Simulation summary

cubic zirconium(IV) oxide (Fm-3m, cubic); revPBE; formation energy -3.16 eV/atom; vs observed: ZrO2 (α, monoclinic, P21/c): formation enthalpy -263.04 kcal/mol, or -3.8022 eV/atom (single crystal, 298.15 K)
alpha-ZrCr2; r²SCAN+D3 (remark: in its own antiferromagnetic order); net magnetic moment 0.00 μB/atom
B2 LaMg (Pm-3m, cubic); MACE-MPA-0 (a learned potential that was trained on PBE), at its own relaxed structure and not DFT's; volume 31.2 Å³/atom; vs observed: volume 31.05 Å³/atom (diffraction)
Pb3Bi2S6 (Cmcm, orthorhombic); vdW-DF-cx; lattice constant a 4.075 Å; lattice constant b 13.356 Å; lattice constant c 20.605 Å; vs observed: a = 4.09, b = 13.58, c = 20.51 Å (diffraction, on the paper's own axes)
huebnerite manganese tungsten oxide; rVV10; isotropic shear modulus 55.9 GPa; isotropic Young's modulus 147 GPa; isotropic Poisson's ratio 0.312; elastic constant C11 186 GPa; elastic constant C12 88.0 GPa; elastic constant C13 101 GPa
CaF2 (calcium difluoride) (Fm-3m, cubic); BLYP; electronic permittivity 2.23; vs observed: electronic permittivity 2.06
kesterite Cu2ZnGeS4 (I-4), on the r2SCAN structure; hybrid DFT (HSE06); theoretical band gap 1.91 eV; vs observed: band gap 2.25 eV (single crystal, spectroscopic ellipsometry at room temperature)
half-Heusler titanium cobalt antimonide; r²SCAN+D3; bulk modulus 161 GPa
xenotime erbium(III) phosphate; DFT (r2SCAN) (remark: the highest polar mode's); TO phonon at Γ 1064 cm⁻¹
Ca12Al14O33 (dodecacalcium hepta-aluminate) (I-4, tetragonal); B3LYP; formation energy -3.43 eV/atom; vs observed: Ca12Al14O33 (I-43d): formation enthalpy -19414 kJ/mol (298 K)
CsInCl3 (I4/m, tetragonal); r²SCANh; theoretical least direct gap 2.99 eV; vs observed: optical gap 3.0 eV (charge-ordered distorted double perovskite, 300 K, optical absorbance)
PbBiO2Cl (Cmcm); HSE06+D3; formation energy -1.32 eV/atom
C54 TiSi2 (Fddd); AM05; volume 13.7 Å³/atom; vs observed: volume 14.14 Å³/atom (diffraction)
hexagonal La2O3 (P-3m1); revPBE; elastic constant C33 124 GPa; elastic constant C44 51.2 GPa; elastic constant C66 37.5 GPa
EuCdGeS4 (Ama2, orthorhombic); r²SCANh; theoretical least direct gap 1.45 eV; vs observed: band gap 2.5 eV (orthorhombic)
BSb (boron antimonide) (F-43m, cubic), on the r2SCAN structure; HSE06 with spin-orbit coupling; theoretical band gap 1.12 eV